PET-OMat-S (machine-learned potential) predicts that Hf2Pt6Sr3Ti (space group Cmmm, No. 65) has a v_t (polycrystal) of 1.669 km/s and a Debye temperature from elastic constants of 201.2 K.
MACE-MPA-0 (machine-learned potential) predicts that Ag2SiS3 (space group Cmc21) has a bulk modulus K of 50 GPa.
r²SCAN+rVV10 predicts that C6SiSn3 (space group R3m, No. 160) has a calculated E_g of 0.0 eV.
HSE06+BSE gives fergusonite lutetium niobate (space group C2/c, No. 15) (under biaxial strain of -1% in the (001) plane) (remark: doubtful) an electron–hole binding energy of the lowest direct excitonic state of 0.837 eV, an energy of the first bright exciton of 4.907 eV and a refractive index n at 589 nm with electron-hole interaction of 2.253.
vdW-DF-cx predicts that HfTiMnAu (space group P4mm) has an electronic density of states near the Fermi level (within about 0.2 eV) of 0.798 states/eV per atom and an average Fermi velocity of 3.423 10⁵ m/s.
r²SCAN+SOC gives GaHfV (space group Imma, No. 74) a calculated E_g of 0.0 eV.
DFT-HSE06 gives AlN2Sc (space group P4/nmm, No. 129) a volume of 10 A^3/atom.
RS-DDH gives Cd5MgTe6 (space group C222, No. 21) a calculated minimum direct energy gap of 1.817 eV.
DFT-r2SCAN predicts that zirconia (space group P4_2/nmc, No. 137) (under +1.5% shear between [100] and [001]) has an elastic strain energy of 0.244 meV/atom and a shear stress σ_s of 0.457 GPa.
DFT-r2SCAN gives Sc2PN (space group P4/mmm) (at 1.5 GPa) a lowest zone-center optical phonon frequency (negative if imaginary) of -189.1 cm^-1.
DFT-HSE06 predicts that Y2ZnAlC (space group P4/mmm) has a single-crystal elastic constant C33 of 197.1 GPa, a single-crystal elastic constant C44 of 75.82 GPa, a ν_VRH of 0.200, a polycrystalline P-wave velocity of 6.189 km/s, a v_t (polycrystal) of 3.789 km/s and a Debye temperature from elastic constants of 463.6 K.
DFT-HSE06 predicts that AlNaO6PbSn (space group R3, No. 146) has a volume of 12 A^3/atom.
DFT-r2SCAN predicts that gadolinium pyrosilicate (space group C2/m, No. 12) (under biaxial strain of -0.75% in the (100) plane) has a calculated E_g of 4.9 eV.
DFT-PBEsol gives MgZrIrNi (space group F-43m) a calculated E_g of 0.0 eV.
optB88-vdW gives HfPtCuZn (space group F-43m) an electronic density of states near the Fermi level (within about 0.2 eV) of 0.565 states/eV per atom and an average Fermi velocity of 4.883 10⁵ m/s.
DFT-r2SCAN gives CuRuY (space group Imma, No. 74) (under biaxial strain of -1% in the (001) plane) (remark: without LO-TO splitting) a highest-frequency Γ mode without LO–TO splitting of 259 cm^-1.
DFT-PBEsol predicts that NiSiZn2 (space group I4/mmm, No. 139) has a single-crystal elastic constant C13 of 90.33 GPa, a single-crystal elastic constant C33 of 230.3 GPa, a single-crystal elastic constant C44 of 34.58 GPa, a ν_VRH of 0.372, a polycrystalline P-wave velocity of 5.130 km/s and a v_t (polycrystal) of 2.313 km/s.
r²SCAN+D4 gives Mg2OTe3 (space group P2_1, No. 4) an average electronic part of the relative permittivity of 7.778 and a zero-frequency electronic refractive index (directional average) of 2.789.
DFT-PBEsol predicts that C2Si2V3W (space group P3m1, No. 156) (remark: doubtful) has a phonon-limited resistivity along the c axis at 300 K of 57.75 uOhm cm.
Measurements on unstrained FeSi (cubic B20, P213) find a highest zone-centre phonon of 454 cm⁻¹ (single crystal, 4 K, far-infrared reflectivity). DFT-r2SCAN gives CsCl-type iron monosilicide (under biaxial strain of +3% in the (001) plane) (remark: without LO-TO splitting) a highest-frequency Γ mode without LO–TO splitting of 301 cm^-1.
CHGNet 0.3.0 (machine-learned potential) gives Gd2BiO2 (space group I4/mmm) (+2% biaxial strain in the (001) plane) an elastic strain energy of 6.653 meV/atom and a ⟨σ_∥⟩ (tension positive) of 2.391 GPa.
DFT-r2SCAN predicts that Cd2SeSn2Te3 (space group Pm, No. 6) has a heat of formation of -0.4 eV/atom.
DFT-r2SCAN gives PbV3 (space group Cmcm, No. 63) a lowest zone-center optical phonon frequency (negative if imaginary) of -142.5 cm^-1.
DFT-HSE06 predicts that Ag2GaAlO4 (space group P-3m1) has a calculated minimum direct energy gap of 3.823 eV.